Simulation summary

Formula  Symmetry  experimental value  Functional  Remark  Result
triclinic MgLi2GeSeS3  No. 1  -  PBEsol  -  GH 15.30 GPa; Young's modulus E in the Hill approximation 40.62 GPa; highest zone-center phonon frequency of the computed cell 393.2 cm-1; ΔE_mix vs. I-4 Li2MgGeS4 and I-4 Li2MgGeSe4 2.359 meV/atom; Hill-averaged Poisson ratio 0.327; polycrystalline longitudinal sound velocity 4.640 km s⁻¹
Lu2Si2O7  C2/m  Young's modulus 198 GPa (beta (type C), ceramic, 300 K, nanoindentation)  PET-OMAD-S (machine-learned potential)  -  GH 59.91 GPa; Young's modulus E in the Hill approximation 157.4 GPa; highest zone-center phonon frequency of the computed cell 1082 cm-1; Hill-averaged Poisson ratio 0.314; polycrystalline longitudinal sound velocity 5.995 km s⁻¹; polycrystalline shear wave velocity 3.122 km s⁻¹
rhombohedral FeV3Nb2  No. 166  -  HSE06  -  GH 87.52 GPa; Young's modulus E in the Hill approximation 232.7 GPa; elastic modulus C11 333.6 GPa; elastic modulus C12 154.8 GPa; elastic modulus C13 179.1 GPa; elastic modulus C33 356.1 GPa
BaHfV2O8  P-3m1  -  PBEsol  -  GH 28.35 GPa; Young's modulus E in the Hill approximation 74.98 GPa; elastic modulus C11 131.6 GPa; elastic modulus C12 68.01 GPa; elastic modulus C13 37.76 GPa
monoclinic Ga2AsP  No. 8  -  PET-OMAD-S (machine-learned potential)  -  GH 40.60 GPa; Young's modulus E in the Hill approximation 102.0 GPa; highest zone-center phonon frequency of the computed cell 343.0 cm-1; ΔE_mix vs. P63mc GaAs and P63mc GaP 5.606 meV/atom; Hill-averaged Poisson ratio 0.257; empirically predicted hardness HV 6.131 GPa
trigonal PbSrLi2As2  No. 164  -  SevenNet-l3i5 (machine-learned potential)  -  GH 22.34 GPa; Young's modulus E in the Hill approximation 56.82 GPa; elastic modulus C11 75.77 GPa; elastic modulus C12 25.84 GPa; elastic modulus C13 29.23 GPa; elastic modulus C33 55.69 GPa
triclinic Al2CuLiSeTe3  No. 1  -  PET-MAD-S 1.6 (machine-learned potential)  -  GH 20.32 GPa; Young's modulus E in the Hill approximation 52.59 GPa; highest zone-center phonon frequency of the computed cell 365.4 cm-1; ΔE_mix vs. C2 Cu2Al2SeTe3 and C2 Li2Al2SeTe3 4.305 meV/atom; Hill-averaged Poisson ratio 0.294; polycrystalline longitudinal sound velocity 3.921 km s⁻¹
tetragonal GaAlAgLiS4  No. 82  -  PBEsol  -  GH 22.36 GPa; Young's modulus E in the Hill approximation 59.70 GPa; highest zone-center phonon frequency of the computed cell 445.4 cm-1; ΔE_mix vs. I-42m LiAgAl2S4 and I-42m LiAgGa2S4 1.025 meV/atom; Hill-averaged Poisson ratio 0.335; polycrystalline longitudinal sound velocity 5.058 km s⁻¹
trigonal MgCa2Se3  No. 164  -  SevenNet-0 (machine-learned potential)  -  GH 23.54 GPa; Young's modulus E in the Hill approximation 61.46 GPa; elastic modulus C11 82.22 GPa; elastic modulus C12 39.64 GPa; elastic modulus C13 35.61 GPa; elastic modulus C33 86.91 GPa
trigonal Cu2KRbSe2  No. 164  -  optPBE-vdW  -  GH 22.10 GPa; Young's modulus E in the Hill approximation 54.67 GPa; elastic modulus C11 87.10 GPa; elastic modulus C12 30.04 GPa; elastic modulus C13 13.73 GPa
TaNb5N6  P-62m  -  PET-OMat-S (machine-learned potential)  -  GH 177.1 GPa; Young's modulus E in the Hill approximation 450.3 GPa; elastic modulus C11 550.4 GPa; elastic modulus C12 228.7 GPa; elastic modulus C13 195.3 GPa; elastic modulus C33 615.6 GPa
α-Li2O  -  Young's modulus 140 GPa (ceramic), C11 216 GPa, C12 25 GPa, C44 59 GPa (300 K, inelastic neutron scattering)  LDA  -  GH 78.08 GPa; Young's modulus E in the Hill approximation 183.4 GPa; elastic modulus C11 225.9 GPa; elastic modulus C12 27.80 GPa; elastic modulus C44 66.55 GPa; Hill-averaged Poisson ratio 0.174
tetragonal CuTiHf  No. 123  -  PBEsol  -  GH 57.91 GPa; Young's modulus E in the Hill approximation 151.6 GPa; elastic modulus C11 210.5 GPa; elastic modulus C12 79.05 GPa; elastic modulus C13 110.6 GPa; elastic modulus C33 170.7 GPa
monoclinic Mg2CdSO2  No. 8  -  MACE-MPA-0 (machine-learned potential)  -  GH 23.92 GPa; Young's modulus E in the Hill approximation 64.78 GPa; highest zone-center phonon frequency of the computed cell 513.9 cm-1; ΔE_mix vs. P3m1 CdMg2O3 and P3m1 CdMg2S3 70.06 meV/atom; Hill-averaged Poisson ratio 0.354; polycrystalline longitudinal sound velocity 5.308 km s⁻¹
tetragonal AgK2OI  No. 123  -  PBEsol  -  GH 17.59 GPa; Young's modulus E in the Hill approximation 44.08 GPa; elastic modulus C11 43.58 GPa; elastic modulus C12 8.42 GPa; elastic modulus C13 19.39 GPa
Ca2Y4SO7  R3m  -  PBEsol  -  GH 36.09 GPa; Young's modulus E in the Hill approximation 96.98 GPa; elastic modulus C11 167.5 GPa; elastic modulus C12 87.39 GPa; elastic modulus C13 60.11 GPa
trigonal VHfWO6  No. 149  -  PET-OMat-S (machine-learned potential)  not the ground state  GH 76.54 GPa; Young's modulus E in the Hill approximation 204.6 GPa; elastic modulus C11 306.1 GPa; elastic modulus C12 200.9 GPa; elastic modulus C13 155.9 GPa; elastic modulus C33 259.7 GPa
tetragonal SnGe3Si6  No. 119  -  PBEsol  -  GH 52.60 GPa; Young's modulus E in the Hill approximation 129.1 GPa; elastic modulus C11 157.1 GPa; elastic modulus C12 26.70 GPa; elastic modulus C13 52.58 GPa
AgMgAlTe3  Cm  -  SevenNet-l3i5 (machine-learned potential)  -  GH 13.16 GPa; Young's modulus E in the Hill approximation 35.44 GPa; highest zone-center phonon frequency of the computed cell 313.1 cm-1; Hill-averaged Poisson ratio 0.346; polycrystalline longitudinal sound velocity 3.489 km s⁻¹; polycrystalline shear wave velocity 1.692 km s⁻¹
CsCaCO3F  P-6m2  -  SevenNet-0 (machine-learned potential)  -  GH 17.45 GPa; Young's modulus E in the Hill approximation 46.53 GPa; elastic modulus C11 68.04 GPa; elastic modulus C12 32.70 GPa; elastic modulus C13 35.81 GPa; elastic modulus C33 75.03 GPa
monoclinic W3Ta5N8  No. 12  -  MACE-MPA-0 (machine-learned potential)  -  GH 168.6 GPa; Young's modulus E in the Hill approximation 447.0 GPa; highest zone-center phonon frequency of the computed cell 552.4 cm-1; Hill-averaged Poisson ratio 0.325; polycrystalline longitudinal sound velocity 6.502 km s⁻¹; polycrystalline shear wave velocity 3.308 km s⁻¹
CaFI  P4/nmm  -  PET-MAD-S 1.6 (machine-learned potential)  -  GH 15.99 GPa; Young's modulus E in the Hill approximation 38.35 GPa; elastic modulus C11 79.48 GPa; elastic modulus C12 8.24 GPa; elastic modulus C13 7.85 GPa; elastic modulus C33 20.52 GPa
hexagonal Ga2CaSi2  No. 194  -  PET-OMAD-S (machine-learned potential)  -  GH 24.29 GPa; Young's modulus E in the Hill approximation 63.94 GPa; elastic modulus C11 101.6 GPa; elastic modulus C12 44.57 GPa; elastic modulus C13 41.83 GPa; elastic modulus C33 70.97 GPa
rhombohedral MgGeO3  No. 155  -  r²SCAN  -  GH 113.3 GPa; Young's modulus E in the Hill approximation 285.7 GPa; elastic modulus C11 348.9 GPa; elastic modulus C12 135.8 GPa; elastic modulus C13 107.5 GPa
trigonal Sn2PbS3  No. 164  -  r²SCAN  -  GH 33.02 GPa; Young's modulus E in the Hill approximation 83.15 GPa; elastic modulus C11 98.90 GPa; elastic modulus C12 29.86 GPa; elastic modulus C13 43.50 GPa; elastic modulus C33 85.92 GPa
tetragonal ZnMgO2  No. 115  -  PBEsol  -  GH 42.36 GPa; Young's modulus E in the Hill approximation 114.9 GPa; elastic modulus C11 214.4 GPa; elastic modulus C12 71.44 GPa; elastic modulus C13 119.4 GPa
hexagonal GaCuMg  No. 189  -  PET-OMat-S (machine-learned potential)  -  GH 24.84 GPa; Young's modulus E in the Hill approximation 66.88 GPa; elastic modulus C11 101.4 GPa; elastic modulus C12 54.45 GPa; elastic modulus C13 62.47 GPa; elastic modulus C33 90.80 GPa
orthorhombic CuPt2Ag  No. 47  -  SevenNet-0 (machine-learned potential)  -  GH 39.40 GPa; Young's modulus E in the Hill approximation 109.8 GPa; Hill-averaged Poisson ratio 0.393; polycrystalline longitudinal sound velocity 3.855 km s⁻¹; polycrystalline shear wave velocity 1.616 km s⁻¹; Debye temperature from elastic constants 218.5 K
cubic PbTi3B  No. 221  -  PET-OMat-S (machine-learned potential)  -  GH 66.98 GPa; Young's modulus E in the Hill approximation 170.6 GPa; elastic modulus C11 238.8 GPa; elastic modulus C12 69.01 GPa; elastic modulus C44 57.14 GPa; Hill-averaged Poisson ratio 0.274
triclinic BeMg3P2N6  No. 1  -  PET-OMAD-S (machine-learned potential)  -  GH 94.20 GPa; Young's modulus E in the Hill approximation 238.2 GPa; highest zone-center phonon frequency of the computed cell 1049 cm-1; ΔE_mix vs. Cmc21 Mg2PN3 and Cmc21 Be2PN3 36.57 meV/atom; Hill-averaged Poisson ratio 0.265; polycrystalline longitudinal sound velocity 9.694 km s⁻¹
Ni2CuSi  I4/mmm  -  PET-OMat-S (machine-learned potential)  -  GH 58.26 GPa; Young's modulus E in the Hill approximation 159.1 GPa; elastic modulus C11 242.8 GPa; elastic modulus C12 169.8 GPa; elastic modulus C13 179.3 GPa; elastic modulus C33 228.4 GPa
V4GaC2As  P-6m2  -  PET-OMAD-S (machine-learned potential)  -  GH 111.1 GPa; Young's modulus E in the Hill approximation 276.9 GPa; elastic modulus C11 301.1 GPa; elastic modulus C12 100.2 GPa; elastic modulus C13 134.7 GPa; elastic modulus C33 293.6 GPa